## NiPtGe (Pmmn), (100) surface, 7.0 Å thick
PET-OMat-S (machine-learned potential) results
γ_surf: 1.1 J/m²

## ordered InP0.8As0.2 (I-4m2), (100) surface, 4.2 Å thick
DFT (LDA) results
electron affinity: 3.8 eV

## ordered Ge0.75Si0.25O2 (Cmmm), point defect Bi_Ge (site 1 of 2), site fraction 1/6
DFT-HSE06 results
remark: doubtful
calculated largest energy gap near the Fermi level: 1.346 eV
total spin magnetic moment of the cell: 0.000 μ_B
highest spin magnetic moment among all atomic sites: 0.000 μ_B

## Ir3Te4Se4 (P-1), Br substituting for Se (3-fold site), 1 in 12
DFT-r2SCAN results
remark: doubtful: it includes the strain energy of another functional's geometry
substitution energy E_sub: 0.3 eV

## Fe3Si (Fm-3m), (110) surface, 5.9 Å thick
DFT-PBE results
γ_surf: 2.2 J/m²

## BP (R-3m), Ge substituting for P, 6.25% Ge
PW91 results
remark: doubtful
calculated largest energy gap near the Fermi level: 0.593 eV
experimental value: undoped BP (zinc blende, F-43m): band gap = 2.0 eV

## InBi4SbTe9 (Cm)
vdW-DF-cx results
remark: doubtful: it includes the strain energy of another functional's geometry
formation energy per atom: -0.2 eV/atom

## FeSi-type AlPt, (001) surface, 9.8 Å thick
DFT-r2SCAN results
average DOS within approximately ±0.2 eV of the Fermi level: 0.312 states/eV per atom

## PtSb2 (P-3m1), (10-10) surface, 3.5 Å thick
DFT-r2SCAN results
remark: doubtful: it includes the strain energy of another functional's geometry
γ_surf: 0.7 J/m²

## VSe2 (P-3m1), As substituting for Se, 1 in 18
DFT (LDA) results
remark: doubtful: it includes the strain energy of another functional's geometry
substitution energy E_sub: 1.0 eV

## NiHfGeSi (P21/m), (010) surface, 5.5 Å thick
DFT-PBE results
average DOS within approximately ±0.2 eV of the Fermi level: 0.713 states/eV per atom

## 2H-NbS2 (P63/mmc), sheet, 3 layers
PBE+D3(BJ) results
average DOS within approximately ±0.2 eV of the Fermi level: 0.852 states/eV per atom

## CuFeMn2O6 (R3), neutral Fe-on-Cu antisite, 40-atom cell
DFT-PBEsol results
average displacement of first-nearest-neighbor atoms away from the defect site: -0.066 Å
maximum change in position of a host atom: 0.069 Å

## 1T-NbSe2, two-dimensional structure, 3 ML
PBE+D3(BJ) results
mean nearest-neighbor separation: 2.597 Å
thickness excluding van der Waals radii: 15.62 Å
mean interlayer distance: 6.119 Å

## L12 PdNi3 (Pm-3m)
DFT-PBE results
net magnetic moment μ: 0.6 μB/atom
experimental value: Ni0.75Pd0.25 (alloy, Fm-3m): saturation moment per atom = 0.59 μB

## ordered PtGe0.5Si0.5 (Pmma), (100) surface, 4.9 Å thick
vdW-DF-C09 results
workfunction: 4.9 eV

## Ni2CoFe5 (Cmm2)
DFT-r2SCAN results
net magnetic moment μ: 2.1 μB/atom

## Ag2Pd (C2/m), (100) surface, 12.7 Å thick
DFT-PBE results
average DOS within approximately ±0.2 eV of the Fermi level: 0.321 states/eV per atom

## TlMo3Se3 (P63/m), point defect In_Tl, site fraction 1/4
DFT (LDA) results
remark: doubtful: it includes the strain energy of another functional's geometry
substitution energy E_sub: 0.3 eV

## ordered MoS1.5Te0.5 (P3m1), neutral point defect V_S (site 1 of 3), 24-atom host supercell
rVV10 results
average displacement of first-nearest-neighbor atoms away from the defect site: -0.031 Å
maximum change in position of a host atom: 0.037 Å

## WO3 (P4/nmm)
DFT-PBEsol results
formation energy per atom: -2.2 eV/atom
experimental value: WO3 (monoclinic, P21/c): formation enthalpy = -2.184 eV/atom (298 K)

## Ta3TiC3 (R3m)
DFT-PBE results
average DOS within approximately ±0.2 eV of the Fermi level: 0.472 states/eV per atom

## ordered In0.5Ga0.5AlO3 (R3), point defect Si_Al (site 2 of 2), site fraction 1/8
DFT-PBEsol results
cell length a: 5.050 Å
length of lattice vector c: 13.43 Å
average bond length at the dopant site (6 nearest neighbors): 1.837 Å
relative change in volume per atom: 0.663 %

## scheelite-type ZrSiO4, (001) surface, 8.0 Å thick
DFT-PBE results
electron affinity: 3.3 eV